DFT-HSE06 run on Ca3MgSr2Ba6 [Imm2, orthorhombic], +0.75% uniaxial strain along [100] finished: calculated band gap = 0.00 eV
DFT-HSE06 run on Ag2LaGeSi [I4mm, tetragonal], +1.2% biaxial strain in the (001) plane finished: calculated band gap = 0.00 eV
DFT-HSE06 run on Ag2NaRbSe2 [P-3m1, trigonal] finished: calculated band gap = 0.95 eV
vdW-DF-cx run on MgCdSSe [Pmm2] finished: calculated band gap = 1.71 eV
DFT-PBEsol run on Sr3CaS4 [P4/mmm, tetragonal] finished: calculated band gap = 2.25 eV
PBEsol+SOC run on ZnCoZrSc [P4mm, tetragonal], +3% shear strain between [001] and [100] finished: calculated band gap = 0.00 eV
TM run on PtCu [P4/nmm, tetragonal] finished: calculated band gap = 0.00 eV
HSE12+SOC run on 1T-TiSe2 [P-3m1] finished: calculated band gap = 0.00 eV [experiment: band gap = 0.07 eV (1T, normal state (1x1x1), 300 K, earlier equilibrium experiments)]
LMBJ run on Cd3MgSe4 [P-43m, cubic] finished: calculated band gap = 2.38 eV
DFT-HSE06 run on β-TiAl2O5, -2.4% uniaxial strain along [010] finished: calculated band gap = 4.71 eV
DFT-HSE06 run on ScAu2Cd [Fm-3m] finished: calculated band gap = 0.00 eV
HSEsol run on Zr2S [P63/mmc], -0.75% uniaxial strain along [0001] finished: calculated band gap = 0.00 eV